Calculated properties

[MACE-MPA-0 (machine-learned potential)] trigonal HfSi₇C₈ (P3m1) (remark: without LO-TO splitting): top optical phonon = 856 cm⁻¹
[MACE-MPA-0 (machine-learned potential)] Sr2PbZrO6 (Fm-3m) (remark: without LO-TO splitting): top optical phonon = 764 cm⁻¹
[GGA-PBE] high-temperature clinoenstatite (MgSiO3) (C2/c), -0.5% uniaxial strain along [100] (remark: without LO-TO splitting): top optical phonon = 1035 cm⁻¹ [experiment: unstrained MgSiO3 (R-3): highest zone-centre phonon 802 cm⁻¹ (powder, 293 K, Raman spectroscopy)]
[optB86b-vdW] rock-salt HfC (Fm-3m) (remark: without LO-TO splitting): top optical phonon = 438 cm⁻¹